In experiments on unstrained TiH2 (I4/mmm), the volume is 7.25 Å³/atom (diffraction).
Q: What does PET-OMAD-S (machine-learned potential) give for ε-TiH2 in I4/mmm (+1.6% biaxial strain in the (001) plane)?
A: The average volume per atom is 7 A^3/atom.

Task: estimate the LCBOP (force field) result for a sheet of C (-1.6% biaxial strain in its plane) (remark: without LO-TO splitting).
Answer: highest-frequency Γ mode without LO–TO splitting 1659 cm^-1

Q: What does HSE06@PBE give for InAl$_{5}$N$_{6}$ in Cm, #8 (-1.2% biaxial strain in the (100) plane)?
A: The calculated minimum direct band gap is 3.936 eV.

Q: What does LDA give for GaBP$_{2}$ in P3m1, #156 (+1% biaxial strain in the (0001) plane) (remark: without LO-TO splitting)?
A: The highest-frequency Γ mode without LO–TO splitting is 718 cm^-1.

Measurements on unstrained Co (Fm-3m) find a volume of 11.13 Å³/atom (diffraction).
Task: estimate the r²SCAN result for face-centered cubic Co (-2.4% biaxial strain in the (001) plane).
Answer: average volume per atom 11 A^3/atom

Q: What does LDA give for Cd$_{2}$SnSe$_{2}$Te in I4/mmm, #139?
A: The density ρ is 7.067 g/cm3, the average nearest-neighbor distance ⟨d$_{NN}$⟩ is 2.777 Å, the lattice parameter along the a axis is 4.154 Å, the lattice parameter c is 17.13 Å and the average nearest-neighbor distance at the 6-coordinate Cd site is 2.904 Å.

Task: estimate the PBE result for TaW3O8 in Pmmm (-0.75% biaxial strain in the (100) plane).
Answer: lattice parameter along the a axis 2.763 Å, b 7.007 Å, lattice parameter c 7.025 Å, density ρ 10.51 g/cm3, average nearest-neighbor distance ⟨d$_{NN}$⟩ 1.986 Å and shortest W–neighbor distance in the first coordination shell 1.973 Å

In the lab, YScO3 (perovskite, Pnma) shows a density of 4.931 g/cm³ (from unit-cell volume).
Task: estimate the PBE result for YScO3 in Pm-3m.
Answer: density ρ 4.680 g/cm3, average nearest-neighbor distance ⟨d$_{NN}$⟩ 2.172 Å, lattice parameter along the a axis 4.011 Å and average nearest-neighbor distance at the 6-coordinate Sc site 2.005 Å